* InNi4Tm (space group F-43m, no. 216): DFT-PBEsol lattice constant a 6.917 Å; vs experiment: a = 7.008 Å (polycrystal, powder X-ray diffraction)
* SrPtTeO6 (space group P312), (11-20) surface, 7.9 Å film: hybrid DFT (HSE06) theoretical band gap 2.07 eV
* Mg3Zr (space group P4/mmm, no. 123), neutral H in an interstitial position, Zr-rich limit, 32-atom supercell: DFT (r2SCAN) formation energy -0.75 eV
* rutile-type ruthenium dioxide, F incorporated on the O sublattice, 1-in-16 replacement: rVV10 density of states within about 0.4 eV of the Fermi level 0.665 states/eV per atom
* C3Hf2Nb (space group P-3m1, no. 164): LDA (VWN) density of states within about 0.4 eV of the Fermi level 0.259 states/eV per atom
* AgC2Rb (space group P4/mmm, no. 123), Cs incorporated on the Rb sublattice, 1-in-8 replacement: DFT (r2SCAN) substitution energy 0.03 eV
* InS2Sb3Te4 (space group P1, no. 1), two-dimensional (2D) nanosheet, N = 2 layers: HISS theoretical smallest direct gap 1.166 eV, hole mass (harmonic mean over directions) 0.254 m_e
* Mg4La2PtCu (space group Amm2), (010) surface, 6.5 Å film: mBEEF density of states within about 0.2 eV of the Fermi level 0.653 states/eV per atom
* Ag12Al5Ga (space group P-62m, no. 189): HSE12s (remark: doubtful: it includes the strain energy of another functional's geometry) energy of mixing from Ag2Al and Ag2Ga in the P-62m structure 1.105 meV/atom
* Cd5HgSe6 (space group R3, no. 146), Bi incorporated on the Se sublattice (site 3 of 4), 1-in-12 replacement: DFT (r2SCAN) lattice constant a 7.544 Å, lattice constant c 21.66 Å, mean distance from the doped site to its 4 nearest neighbours 2.855 Å, change in volume per atom 2.360 %
* CrIr5RhPd (space group P4/mmm): DFT-PBEsol volume 13.7 Å³ per atom
* Ca3InRh8 (space group R3m, no. 160), Pt incorporated on the Rh sublattice (site 2 of 4), 1-in-32 replacement: hybrid DFT (HSE06) density of states within about 0.4 eV of the Fermi level 0.593 states/eV per atom
* Ge2LaLi (space group Pnma, no. 62), Si incorporated on the Ge sublattice (4-fold site), 1-in-16 replacement: MACE-MPA-0 (machine-learned potential) substitution energy 0.20 eV
* Cd2Ni3Pd4PtSc4Zn2 (space group Fmm2, no. 42): DFT (r2SCAN) density of states within about 0.4 eV of the Fermi level 0.511 states/eV per atom, energy of mixing from Sc2Pt2Pd2ZnCd and Sc2Ni2Pd2ZnCd in the P-4m2 structure 5.610 meV/atom
* Sn2SSe3 (space group P-1): r2SCAN+D3(BJ) formation energy -0.47 eV per atom
* GaMg6Zn (space group Fmmm, no. 69): hybrid DFT (HSE06) density of states within about 0.4 eV of the Fermi level 0.348 states/eV per atom